DFT results

We ran HSE06 on w-Al0.67Sc0.33N:Gd with Gd at 2.08% of cation sites (no applied stress, one SQS realization with cell contents Al31Sc16GdN48) (remark: not checked against measurements) and found that its a-axis length is 3.279 Å and its c is 5.005 Å.

We ran r2SCAN+rVV10 on zb-Al0.67Sc0.33N with 12.5% of the cations replaced by Zn and 4.17% of the N sites left vacant for charge compensation (no applied stress, one SQS realization with cell contents Al26Sc16Zn6N46) (remark: not checked against measurements) and found that its a-axis length is 4.561 Å.

When full-Heusler ScNi2In is calculated with PBEsol, the unit cell dimension a is 6.184 Å.

When polar orthorhombic (Pca21) HfO2 with In on 12.5% of the cation sites and compensating vacancies on 3.12% of the O sites (stress-free, one quasi-random Hf28In4O62 cell) is calculated with LDA (remark: not checked against measurements), the a-axis length is 5.182 Å, the unit-cell edge b is 5.001 Å and the c is 5.027 Å.

We ran r2SCAN on rock salt-type Al0.75Sc0.25N:Ca,Zr (2.08% Ca, 2.08% Zr, relative to all cations) (no applied stress, one SQS realization with cell contents Al34Sc12ZrCaN48) (remark: not checked against measurements) and found that its a-axis length is 4.210 Å.

When layered hexagonal Al0.75Sc0.25N alloyed with La (12.5% of the cation sublattice), flat layers imposed (no applied stress, one SQS realization with cell contents Al30Sc12La6N48) is calculated with r2SCAN+rVV10 (remark: not checked against measurements), the a-axis length is 3.557 Å and the c is 4.357 Å.

We ran HSE06 on wurtzite AlN alloyed with Ga and Y at 16.7% and 16.7% of the cation sites, respectively (no applied stress, one SQS realization with cell contents Al32Ga8Y8N48) (remark: not checked against measurements) and found that its a-axis length is 3.238 Å and its c is 5.108 Å.

When the perovskite compound SrTiO3 ((001) epitaxial film at a biaxial misfit strain of -3%, I4cm phase, pseudocubic axes chosen so that a ≤ b) is calculated with r2SCAN+rVV10 (remark: not checked against measurements), the unit-cell dimension a is 3.780 Å, the cell parameter along the b axis is 3.780 Å, the lattice constant c is 4.037 Å, the cell volume per formula unit is 57.70 Å3 and the mean octahedron–anion–octahedron bond angle is 167.8 deg.

As measured, CaPd2P2 (I4/mmm) has a = 4.145 Å (ThCr2Si2 type, X-ray powder diffraction). When the calcium palladium phosphide CaPd2P2 (I4/mmm, No. 139) is calculated with RPBE, the unit cell dimension a is 4.2219 Å and the lattice constant c is 9.7824 Å.

When Rh5Si3 (Pbam) is measured, a = 5.32, b = 10.13, c = 3.9 Å (X-ray diffraction, on the paper's own axes). When Rh5Si3 (Pbam) (axes c < a < b) is calculated with r2SCAN, the unit cell dimension a is 5.346 Å, the unit-cell edge length b is 10.221 Å and the lattice constant c is 3.869 Å.

When (Y, Li) co-doped anatase TiO2 (2 Y_Ti + 2 Li_i in 8 f.u.) (lowest-energy configuration in the search, zero-stress geometry, symmetry P-1, a ≤ b along the parent anatase axes) is calculated with PBEsol (remark: not checked against measurements; the anatase cell is partly reconstructed), the unit-cell dimension a is 3.683 Å, the cell parameter along the b axis is 3.823 Å, the lattice constant c is 10.804 Å, the cell volume per formula unit is 37.63 Å3 and the maximum deviation of the cell angles from 90° is 8.2 deg.

We ran PBEsol on rock salt-type Al0.75Sc0.25N:B (4.17% of cations) (no applied stress, one SQS realization with cell contents Al34Sc12B2N48) (remark: not checked against measurements) and found that its a-axis length is 4.176 Å.

When rutile TiO2 with 1 Mg for Ti and 1 O vacancy in 8 formula units (lowest arrangement found, stress-free, space group Cm, the ideal rutile cell's axes a ≤ b) is calculated with PBEsol (remark: not checked against measurements), the unit-cell dimension a is 4.610 Å, the cell parameter along the b axis is 4.610 Å, the lattice constant c is 2.974 Å, the cell volume per formula unit is 31.59 Å3 and the maximum deviation of the cell angles from 90° is 1.6 deg.

We ran PBEsol on GaN (gallium mononitride) (P63mc, No. 186) (wurtzite) and found that its unit cell dimension a is 3.186 Å and its lattice constant c is 5.190 Å.

When wurtzite GaN alloyed with Mg and Ge at 4.17% and 4.17% of the cation sites, respectively (no applied stress, one SQS realization with cell contents Ga44Mg2Ge2N48) is calculated with r2SCAN+rVV10 (remark: not checked against measurements), the a-axis length is 3.181 Å and the c is 5.177 Å.

We ran LDA on wurtzite AlN with B on 12.5% of the cation sites (stress-free, one quasi-random Al42B6N48 cell) (remark: not checked against measurements) and found that its a-axis length is 3.023 Å and its c is 4.847 Å.

In the lab, ScAl (Pm-3m) shows a = 3.45 Å (CsCl type, 298 K). When B2 ScAl (Pm-3m, No. 221) is calculated with r2SCAN, the unit cell dimension a is 3.370 Å.

We ran r2SCAN+rVV10 on layered hexagonal (held flat) Ga0.75Sc0.25N with O on 6.25% of the anion sites and compensating vacancies on 2.08% of the cation sites (stress-free, one quasi-random Ga35Sc12N45O3 cell) (remark: not checked against measurements) and found that its a-axis length is 3.415 Å and its c is 4.555 Å.

When LiGa (Fd-3m) is measured, a = 6.19 Å (NaTl type). When B32 LiGa is calculated with RPBE, the unit cell dimension a is 6.341 Å.

When Si-substituted anatase TiO2 (4 Si on Ti sites per 8 formula units) (single quasirandom supercell with P2221 symmetry at zero stress, a ≤ b along the ideal anatase axes) is calculated with LDA (remark: not checked against measurements), the unit-cell dimension a is 3.604 Å, the cell parameter along the b axis is 3.604 Å, the lattice constant c is 9.040 Å, the cell volume per formula unit is 29.35 Å3 and the maximum deviation of the cell angles from 90° is 0.1 deg.

We ran r2SCAN+rVV10 on polar orthorhombic (Pca21) HfO2 with V on 12.5% of the cation sites and compensating vacancies on 3.12% of the cation sites (stress-free, one quasi-random Hf27V4O64 cell) (remark: not checked against measurements) and found that its a-axis length is 5.276 Å, its unit-cell edge b is 4.972 Å and its c is 5.045 Å.

When polar orthorhombic (Pca21) ZrO2 with Ce on 6.25% of the cation sites ((001) layer biaxially strained by +2%, one Zr30Ce2O64 quasirandom cell, no configurational averaging) is calculated with PBEsol (remark: not checked against measurements), the a-axis length is 5.379 Å, the unit-cell edge b is 5.179 Å and the c is 5.036 Å.

When Gd,Ti-codoped polar orthorhombic (Pca2_1) Hf0.5Zr0.5O2 with Gd on 12.5% and Ti on 6.25% of the cation sites and compensating vacancies on 3.12% of the O sites (no applied stress, one SQS realization with cell contents Hf13Zr13Gd4Ti2O62) is calculated with r2SCAN+rVV10 (remark: not checked against measurements; the polar phase is strongly distorted), the a-axis length is 5.223 Å, the unit-cell edge b is 5.099 Å and the c is 5.105 Å.

When rock salt-type AlN:La (4.17% of cations) (no applied stress, one SQS realization with cell contents Al46La2N48) is calculated with r2SCAN+rVV10 (remark: not checked against measurements), the a-axis length is 4.115 Å.